Q: What does OFR2 give for C2 Ce1 Ni1 (space group Amm2, No. 38)?
A: The isotropic shear modulus is 65.9 GPa, the isotropic Young's modulus is 174 GPa, the isotropic Poisson's ratio is 0.322, the elastic constant C11 is 206 GPa, the elastic constant C12 is 77.6 GPa and the elastic constant C13 is 113 GPa.

Q: What does rev-vdW-DF2 give for L12 scandium trialuminide (space group Pm-3m, No. 221)?
A: The isotropic shear modulus is 70.5 GPa, the isotropic Young's modulus is 167 GPa, the isotropic Poisson's ratio is 0.184, the elastic constant C11 is 183 GPa, the elastic constant C12 is 40.4 GPa and the elastic constant C13 is 40.4 GPa.
Measurements on it find a shear modulus of 68 GPa, a Young's modulus of 166 GPa (L1_2, 298 K) and a Poisson's ratio of 0.22 (L1_2, 298 K).

Task: estimate the HSE06+D3 result for bixbyite diindium trioxide.
Answer: isotropic shear modulus 67.9 GPa, isotropic Young's modulus 181 GPa, isotropic Poisson's ratio 0.333, elastic constant C11 269 GPa, elastic constant C12 137 GPa and elastic constant C13 137 GPa
When In2O3 (phase not stated) is measured, the Young's modulus is 160.03 GPa (film, 298 K, crystallised by plasma bombardment at -800 V bias, on glass, 30 nm indentation depth, nanoindentation).

Q: What does GGA-PBE give for rock-salt lanthanum monotelluride?
A: The isotropic shear modulus is 21.4 GPa, the isotropic Young's modulus is 56.9 GPa, the isotropic Poisson's ratio is 0.328, the elastic constant C11 is 139 GPa, the elastic constant C12 is 13.3 GPa and the elastic constant C13 is 13.3 GPa.

Q: What does r²SCAN give for In (space group I4/mmm)?
A: The isotropic shear modulus is 5.72 GPa, the isotropic Young's modulus is 16.4 GPa, the isotropic Poisson's ratio is 0.434, the elastic constant C11 is 68.1 GPa, the elastic constant C12 is 26.4 GPa and the elastic constant C13 is 36.2 GPa.
Experiment gives In (I4/mmm) a shear modulus of 3.68 GPa (A6), a Young's modulus of 10.8 GPa (face-centred tetragonal), a Poisson's ratio of 0.441 (body-centered tetragonal, 293 K), a C11 of 44.5 GPa (single crystal, 293 K), a C12 of 39.5 GPa (single crystal, 293 K) and a C13 of 41.51 GPa (bct, single crystal, 300 K).

Task: estimate the revPBE result for ErPdSb (space group F-43m).
Answer: isotropic shear modulus 42.5 GPa, isotropic Young's modulus 109 GPa, isotropic Poisson's ratio 0.287, elastic constant C11 134 GPa, elastic constant C12 60.9 GPa and elastic constant C13 60.9 GPa
Experiment gives it a Young's modulus of 123 GPa (half-Heusler, polycrystal, PEM).

Q: What does PBE+D3 give for cubic zinc telluride?
A: The isotropic shear modulus is 23.0 GPa, the isotropic Young's modulus is 59.7 GPa, the isotropic Poisson's ratio is 0.297, the elastic constant C11 is 68.5 GPa, the elastic constant C12 is 39.4 GPa and the elastic constant C13 is 39.4 GPa.
In experiments on it, the shear modulus is 23 GPa (polycrystal, 298 K), the Young's modulus is 60 GPa (polycrystal, 298 K), the Poisson's ratio is 0.31, the C11 is 71.3 GPa (300 K) and the C12 is 40.7 GPa (cubic).

Task: estimate the revPBE result for gold (space group Fm-3m, No. 225).
Answer: isotropic shear modulus 16.7 GPa, isotropic Young's modulus 47.9 GPa, isotropic Poisson's ratio 0.437, elastic constant C11 140 GPa, elastic constant C12 119 GPa and elastic constant C13 119 GPa
Measurements on Au (Fm-3m) find a shear modulus of 27 GPa (polycrystal, pure, annealed), a Young's modulus of 80 GPa (fcc, 298 K), a Poisson's ratio of 0.4 (298 K), a C11 of 190 GPa and a C12 of 162.98 GPa (single crystal, 296.5 K).

Q: What does vdW-DF3-opt2 give for chalcopyrite cadmium tin diarsenide?
A: The isotropic shear modulus is 22.7 GPa, the isotropic Young's modulus is 59.2 GPa, the isotropic Poisson's ratio is 0.305, the elastic constant C11 is 70.2 GPa, the elastic constant C12 is 41.1 GPa and the elastic constant C13 is 41.2 GPa.
In experiments on it, the Young's modulus is 75.3 GPa.

Q: What does revPBE+D3 give for srebrodolskite (dicalcium ferrite)?
A: The isotropic shear modulus is 49.1 GPa, the isotropic Young's modulus is 130 GPa, the isotropic Poisson's ratio is 0.323, the elastic constant C11 is 183 GPa, the elastic constant C12 is 88.6 GPa and the elastic constant C13 is 85.7 GPa.

Task: estimate the RPBE result for fluorite-type SrCl2 (space group Fm-3m).
Answer: isotropic shear modulus 10.9 GPa, isotropic Young's modulus 29.1 GPa, isotropic Poisson's ratio 0.329, elastic constant C11 59.3 GPa, elastic constant C12 12.8 GPa and elastic constant C13 12.8 GPa
Experimentally, it has a shear modulus of 16.1 GPa (fluorite), a Poisson's ratio of 0.328 (fluorite, 300 K, Hill average from single-crystal constants, resonance), a C11 of 70.2 GPa and a C12 of 16 GPa (fluorite, single crystal, 300 K, ultrasonic).

Task: estimate the BEEF-vdW result for CeSn3 (space group Pm-3m).
Answer: isotropic shear modulus 30.4 GPa, isotropic Young's modulus 76.6 GPa, isotropic Poisson's ratio 0.258, elastic constant C11 81.1 GPa, elastic constant C12 38.6 GPa and elastic constant C13 38.6 GPa
As measured, it has a Young's modulus of 69 GPa (nanoindentation) and a C11 of 81 GPa.

Task: estimate the BEEF-vdW result for PdCrO2 delafossite.
Answer: isotropic shear modulus 64.1 GPa, isotropic Young's modulus 169 GPa, isotropic Poisson's ratio 0.321, elastic constant C11 221 GPa, elastic constant C12 85.1 GPa and elastic constant C13 112 GPa

Task: estimate the vdW-DF2 result for B2 caesium bromide.
Answer: isotropic shear modulus 8.46 GPa, isotropic Young's modulus 21.5 GPa, isotropic Poisson's ratio 0.268, elastic constant C11 29.5 GPa, elastic constant C12 8.4 GPa and elastic constant C13 8.4 GPa
Experiment gives it a shear modulus of 8.6 GPa, a Young's modulus of 22 GPa, a Poisson's ratio of 0.26 (cubic, 293 K, polycrystalline average calculated from single-crystal elastic data), a C11 of 30.63 GPa (CsCl type, single crystal, 298 K, adiabatic) and a C12 of 7.8 GPa (single crystal, 298 K, adiabatic).

Task: estimate the BLYP result for rock-salt lithium hydride.
Answer: isotropic shear modulus 39.2 GPa, isotropic Young's modulus 85.6 GPa, isotropic Poisson's ratio 0.0908, elastic constant C11 70.5 GPa, elastic constant C12 17.0 GPa and elastic constant C13 17.0 GPa
Experiment gives it a shear modulus of 36 GPa (isotropic average of measured elastic constants), a Young's modulus of 77.6 GPa (powder, ultrasonic pulse-echo), a Poisson's ratio of 0.086 (polycrystal, 298 K, 7Li isotope, ultrasound), a C11 of 67.2 GPa (single crystal, 298 K, 7Li isotope, adiabatic) and a C12 of 15.4 GPa (single crystal, 298 K, 7Li isotope, adiabatic).

Task: estimate the GGA-PBE result for orthorhombic dinickel silicide.
Answer: isotropic shear modulus 61.5 GPa, isotropic Young's modulus 167 GPa, isotropic Poisson's ratio 0.355, elastic constant C11 215 GPa, elastic constant C12 150 GPa and elastic constant C13 144 GPa
In experiments on Ni2Si (Pnma), the Young's modulus is 160.88 GPa.

Task: estimate the AM05 result for rock-salt lithium chloride.
Answer: isotropic shear modulus 21.1 GPa, isotropic Young's modulus 51.5 GPa, isotropic Poisson's ratio 0.220, elastic constant C11 53.3 GPa, elastic constant C12 19.4 GPa and elastic constant C13 19.4 GPa
In the lab, it shows a shear modulus of 19.26 GPa (rock salt, 295 K, Hill average of single-crystal constants, ultrasonic pulse), a Young's modulus of 47.97 GPa (NaCl structure, polycrystal, 298 K, Voigt-Reuss-Hill average of single-crystal constants, from single-crystal elastic constants), a Poisson's ratio of 0.244 (single crystal, 300 K), a C11 of 49.4 GPa (rock-salt, single crystal, 298 K) and a C12 of 23.1 GPa (single crystal, 295 K).

Q: What does GGA-PBEsol give for YB6 (space group Pm-3m)?
A: The isotropic shear modulus is 78.0 GPa, the isotropic Young's modulus is 204 GPa, the isotropic Poisson's ratio is 0.309, the elastic constant C11 is 473 GPa, the elastic constant C12 is 30.7 GPa and the elastic constant C13 is 30.7 GPa.
Experimentally, it has a Young's modulus of 383 GPa.

Q: What does r2SCANh give for LiF (space group Fm-3m)?
A: The isotropic shear modulus is 59.1 GPa, the isotropic Young's modulus is 142 GPa, the isotropic Poisson's ratio is 0.201, the elastic constant C11 is 142 GPa, the elastic constant C12 is 47.7 GPa and the elastic constant C13 is 47.7 GPa.
When LiF (Fm-3m) is measured, the shear modulus is 51.5 GPa (isotropic-solid value), the Young's modulus is 118.64 GPa (NaCl structure, polycrystal, 298 K, Voigt-Reuss-Hill average of single-crystal constants, from single-crystal elastic constants), the Poisson's ratio is 0.225, the C11 is 111.2 GPa (single crystal, 300 K, adiabatic) and the C12 is 42 GPa (single crystal, 300 K).

Task: estimate the HSE06+D3 result for niobium tin carbide MAX phase (space group P63/mmc, No. 194).
Answer: isotropic shear modulus 107 GPa, isotropic Young's modulus 273 GPa, isotropic Poisson's ratio 0.278, elastic constant C11 315 GPa, elastic constant C12 119 GPa and elastic constant C13 163 GPa
When it is measured, the Young's modulus is 216 GPa.

Task: estimate the revTPSS result for fluorite calcium difluoride.
Answer: isotropic shear modulus 41.7 GPa, isotropic Young's modulus 107 GPa, isotropic Poisson's ratio 0.280, elastic constant C11 159 GPa, elastic constant C12 41.7 GPa and elastic constant C13 41.7 GPa
In experiments on CaF2 (Fm-3m), the shear modulus is 42 GPa (cubic, polycrystal, 293 K), the Young's modulus is 111 GPa (polycrystal, coarse-grained), the Poisson's ratio is 0.29 (fluorite, isotropic polycrystal average), the C11 is 164.2 GPa (298 K, adiabatic) and the C12 is 43.98 GPa (single crystal, 298 K).

Q: What does BEEF-vdW give for cubic aluminium antimonide?
A: The isotropic shear modulus is 29.1 GPa, the isotropic Young's modulus is 72.5 GPa, the isotropic Poisson's ratio is 0.247, the elastic constant C11 is 75.2 GPa, the elastic constant C12 is 34.0 GPa and the elastic constant C13 is 34.0 GPa.
Measurements on it find a shear modulus of 31.9 GPa, a Young's modulus of 79.4 GPa (zincblende, isotropic polycrystal average), a Poisson's ratio of 0.268 (isotropic average of measured elastic constants), a C11 of 89.39 GPa (sphalerite, 300 K, ultrasonic wave propagation) and a C12 of 43.41 GPa (single crystal, 298 K).

Q: What does LAK give for Co3Al2Si3O12 (space group Ia-3d)?
A: The isotropic shear modulus is 95.1 GPa, the isotropic Young's modulus is 244 GPa, the isotropic Poisson's ratio is 0.281, the elastic constant C11 is 318 GPa, the elastic constant C12 is 119 GPa and the elastic constant C13 is 119 GPa.

Q: What does r2SCAN+D3 give for elemental lead (space group Fm-3m, No. 225)?
A: The isotropic shear modulus is 11.7 GPa, the isotropic Young's modulus is 32.4 GPa, the isotropic Poisson's ratio is 0.386, the elastic constant C11 is 54.7 GPa, the elastic constant C12 is 43.5 GPa and the elastic constant C13 is 43.5 GPa.
Measurements on it find a shear modulus of 5.4 GPa (approximate), a Young's modulus of 16 GPa (fcc, 298 K), a Poisson's ratio of 0.43 (298 K), a C11 of 48 GPa (single crystal, 298 K) and a C12 of 40.9 GPa (single crystal).